Calculated properties

- trigonal Sc$_2$AlF$_9$ (P$\bar{3}$m1), -1.6% isotropic strain within the (0001) plane: DFT (r2SCAN) volume 14 Å³ per atom
- bixbyite In$_2$O$_3$, -1.2% isotropic strain within the (001) plane: DFT-PBEsol volume 13 Å³ per atom; vs measured: unstrained In2O3 (Ia-3): volume = 12.94 Å³/atom (diffraction)
- tetragonal V$_2$NbRu (P4/mmm): hybrid DFT (HSE06) volume 14 Å³ per atom
- tetragonal MgZnO$_2$ (I4$_1$/amd), at p = 7.5 GPa: vdW-DF3-opt1 volume 9 Å³ per atom
- double perovskite LiBa$_2$O$_6$I: DFT (r2SCAN) volume 14 Å³ per atom
- ZrGe (Cmcm), -1.5% biaxial strain in the (001) plane: DFT-PBEsol volume 18 Å³ per atom
- tetragonal Ga$_3$BAs$_4$ (P$\bar{4}$m2): r²SCAN+D3(BJ) volume 20 Å³ per atom
- CsBrCl2 (R-3m): PET-MAD-S 1.6 (machine-learned potential) volume 34 Å³ per atom